Calculated properties

Task: estimate the SevenNet-0 (machine-learned potential) result for LaFeSi in P4/nmm.
Answer: volume 20.1 Å3/atom

Task: estimate the PET-MAD-S 1.6 (machine-learned potential) result for Br3 Cl2 Ge1 I1 Rb2 in Cm (Cm order with 50% unlike pairs).
Answer: volume 32.8 Å3/atom

Task: estimate the rev-vdW-DF2 result for Bi2 Pb2 S5 in P-3m1 (P-3m1 order with 0% unlike pairs).
Answer: volume 25.7 Å3/atom

Q: What does HSE give for MAX-phase V2GaC (+2.4% biaxial strain in the (10-10) plane)?
A: The volume is 12.0 Å3/atom.

Task: estimate the HSE result for BeZnTe2 in I-42d.
Answer: volume 25.4 Å3/atom

Task: estimate the PET-OMat-S (machine-learned potential) result for Al1 Be1 Ir1 Zr1 in P4_2/mmc.
Answer: volume 15.3 Å3/atom

Task: estimate the r²SCAN result for MnIr3 in I4/mmm (spins parallel) (remark: doubtful).
Answer: volume 13.9 Å3/atom

Experiment gives Se (P3121) a volume of 27.26 Å³/atom (diffraction).
Task: estimate the rev-vdW-DF2 result for trigonal Se (remark: doubtful: it relaxed to a cell whose proportions differ from the given one's by over 8%).
Answer: volume 25.2 Å3/atom

As measured, C4H14Cl2CoN2O6 (P21/c) has a volume of 10.00 Å³/atom (120 K, diffraction).
Task: estimate the r²SCAN result for C4H14Cl2CoN2O6 in P2_1/c.
Answer: volume 10.1 Å3/atom

Q: What does mBEEF give for Ca4 O3 in R-3m (at 4 GPa)?
A: The volume is 16.6 Å3/atom.

Q: What does GFN1-xTB (tight binding) give for Bi4 Si1 Te7 in P-3m1 (at 2 GPa)?
A: The volume is 27.7 Å3/atom.

Task: estimate the r²SCAN+D3(BJ) result for InGa3Tl4Se8 in P3m1 (+1% biaxial strain in the (0001) plane).
Answer: volume 28.5 Å3/atom